Calculated properties

With DFT (r2SCAN), we obtain for the (103) surface of dihafnium silicide (space group Pnma) an electron work function of 3.81 eV.
Calculations on Fe$_{2}$W$_{2}$O$_{9}$ (space group Cmc2$_{1}$) with hybrid DFT (HSE06) yield an average volume per atom of 14.4 Å³/atom.
With r²SCAN+rVV10, we obtain for MgSi$_{2}$Se$_{5}$ (space group C2/m) an average volume per atom of 25.5 Å³/atom.
With rev-vdW-DF2, we obtain for BiInTe$_{2}$ (space group R$\bar{3}$m) a formation energy per atom of -0.25 eV per atom.
With DFT (r2SCAN), we obtain for the (110) surface of Mn$_{2}$CoZn (space group P4$_{2}$/mnm) an electron work function of 3.95 eV.
Calculations on Pt$_{2}$Se (space group Cmcm) with r²SCAN+rVV10 yield a formation energy per atom of -0.09 eV per atom.
Calculations on YPd3Bi3 (space group C2/m) with r²SCAN+rVV10 yield a formation energy per atom of -0.44 eV per atom.
Calculations on Y$_{2}$Mn$_{3}$P$_{4}$ (space group R$\bar{3}$m) with r²SCAN+rVV10 yield a magnetization M of 0.00 μ_B/atom.
With r²SCAN+U, we obtain for Mg$_{4}$NiMn$_{3}$O$_{8}$ (space group C2/m) an average volume per atom of 9.9 Å³/atom.
With hybrid DFT (HSE06), we obtain for AlB$_{3}$C$_{3}$ (space group C2/m) a calculated min. direct gap of 2.39 eV.
With DFT (r2SCAN), we obtain for Os7Ir3B10 (space group P-6m2) (no spin) a formation energy per atom of -0.24 eV per atom.
With DFT (r2SCAN), we obtain for Co$_{2}$RhSi (space group Pnma) a magnetization M of 0.00 μ_B/atom.
Calculations on La5Th8PuAm (space group P3m1) with r²SCAN+rVV10 yield a D$_{calc}$ of 10.37 g/cm³, a decomposition energy (negative if stable) of 28 meV atom⁻¹, a cohesive energy of 5.20 eV per atom and a density of states at the Fermi level of 1.23 per eV per atom.
Calculations on K$_{3}$Cu$_{2}$F$_{9}$ (space group R$\bar{3}$c) with DFT (r2SCAN) yield a bulk modulus of 30 GPa.
With DFT (r2SCAN), we obtain for Ni2Pd13 (space group P-1) a formation energy per atom of 0.00 eV per atom.
With r²SCAN+U, we obtain for Ba$_{2}$MnF$_{7}$ (space group I4cm) a magnetization M of 0.00 μ_B/atom.
With DFT (r2SCAN), we obtain for Sr2FeRuO6 (space group Fm-3m) a formation energy per atom of -2.22 eV per atom.
Calculations on LaWO5 (space group P1) with r²SCAN+rVV10 yield a magnetization M of 0.00 μ_B/atom.
With DFT (r2SCAN), we obtain for Y2ThFeC3 (space group P4/mmm) a bulk modulus of 120 GPa.
With DFT (r2SCAN), we obtain for magnesite (MgCO3) (space group R-3c) a shear modulus G of 72 GPa and an E of 179 GPa. Measurements on it find a shear modulus of 68 GPa (Voigt-Reuss-Hill average of ultrasonic constants) and a Young's modulus of 169.7 GPa (magnesite).
With AFQMC on cohesion (against r²SCAN), we obtain for rhombohedral Ba$_{2}$BiSbO$_{6}$ an AFQMC correction to E$_{coh}$ of 0.00 eV per atom.
With DFT (r2SCAN), we obtain for YFeScCrN$_{4}$ (space group P2$_{1}$/m) an average volume per atom of 11.1 Å³/atom.
Calculations on MgBeTe$_{2}$ (space group Pmn2$_{1}$) with r²SCAN+rVV10 yield a formation energy per atom of -0.69 eV per atom.
Calculations on nickel(II) sulfide (space group Pmma) with r²SCAN+rVV10 yield an average volume per atom of 16.8 Å³/atom. Measurements on NiS (R3m) find a volume of 14.02 Å³/atom (diffraction).
Calculations on GeV3OS4 (space group P-1) with r²SCAN+rVV10 yield a formation energy per atom of -1.28 eV per atom.
Calculations on Mg$_{6}$Ni$_{4}$Mn$_{5}$O$_{20}$ (space group C2) with r²SCAN+U yield a formation energy per atom of -2.16 eV per atom.
With DFT (r2SCAN), we obtain for Dy$_{2}$MgS$_{4}$ (space group C2/m) a D$_{calc}$ of 5.22 g/cm³ and a decomposition energy (negative if stable) of 44 meV atom⁻¹. In experiments on Dy2MgS4 (MnY2S4 type, Cmc21), the density is 5.26 g/cm³ (X-ray).
With DFT (r2SCAN), we obtain for the (001) surface of K2SrTc2O5F2 (space group I4/mmm) an IP of 2.03 eV.
With r²SCAN+rVV10, we obtain for Sn$_{2}$Sb$_{2}$Te$_{5}$ (space group P$\bar{3}$m1) a formation energy per atom of -0.20 eV per atom.
Calculations on anosovite-type tantalum(V) nitride with G0W0 with spin-orbit coupling yield a calculated electronic band gap of 2.22 eV.
With DFT (r2SCAN), we obtain for the (121) surface of AgHg$_{6}$InSi$_{4}$O$_{4}$F$_{24}$ (space group P1) a surface energy σ of 0.29 J m⁻².
Calculations on BaO (space group I-43d) with DD-r²SCANH with spin-orbit coupling yield a difference between the lowest direct and fundamental band gaps (E$_{dir}$ − E$_{g}$) in DD-r2SCANH of 0.00 eV.